Simulation summary

Au3Cu [Pmm2]
functional: PBEsol
volume: 16 Å³ per atom
observed: Au3Cu (Pm-3m): volume = 15.58 Å³/atom (diffraction)

CsZnSbCl6 [P312]
functional: PBEsol
shear modulus (Hill average): 5.25 GPa
Young's modulus (Hill average): 14.25 GPa
elastic constant C11: 28.27 GPa
elastic constant C12: 17.56 GPa
elastic constant C13: 11.42 GPa

Y2GeS [R-3m]
functional: HSEsol
remark: without LO-TO splitting
highest zone-center phonon frequency: 251 cm⁻¹

RuAl2 [Fddd], -3% biaxial (001) strain at constant perpendicular cell length
functional: PBEsol
remark: without LO-TO splitting
highest zone-center phonon frequency: 499 cm⁻¹